{"compound": "Pt2Rh3Ir2", "space_group": "C2/m, monoclinic", "method": "HSE12s", "cell volume per atom [Å³ per atom]": 14.0}
{"compound": "SnAg2BeTe3S", "space_group": "P1, triclinic", "method": "HSE06", "cell volume per atom [Å³ per atom]": 27.8}
{"compound": "CeCoSb2", "space_group": "P4/nmm", "method": "PBEsol", "cell volume per atom [Å³ per atom]": 21.8}
{"compound": "Al4W3", "space_group": "I4/mmm, tetragonal", "method": "PBEsol", "cell volume per atom [Å³ per atom]": 15.2}
{"compound": "ZnSiP2", "space_group": "Fdd2, orthorhombic", "method": "PET-OMAD-S (machine-learned potential)", "cell volume per atom [Å³ per atom]": 18.7}
{"compound": "Co4Se5S3", "space_group": "R3", "method": "r²SCAN", "cell volume per atom [Å³ per atom]": 15.2}
{"compound": "MgMnBi2S4Cl2", "space_group": "C2/m", "method": "PET-OMat-S (machine-learned potential)", "remark": "not the ground state", "cell volume per atom [Å³ per atom]": 23.4}
{"compound": "AuSr2AsO6", "space_group": "C2/m, monoclinic", "method": "r²SCAN", "cell volume per atom [Å³ per atom]": 13.2}
{"compound": "ThCs2I6", "space_group": "P-3m1, trigonal", "method": "r²SCAN", "cell volume per atom [Å³ per atom]": 49.5}
{"compound": "Pd2B", "space_group": "Pnnm", "method": "PBEsol", "cell volume per atom [Å³ per atom]": 12.4, "observed": "volume 12.47 Å³/atom (diffraction)"}
{"compound": "CoLaSr", "space_group": "Cmcm, orthorhombic", "method": "r²SCAN", "cell volume per atom [Å³ per atom]": 33.7}
{"compound": "Mo5W4Zr", "space_group": "P4/mmm, tetragonal", "method": "r²SCAN", "cell volume per atom [Å³ per atom]": 16.3}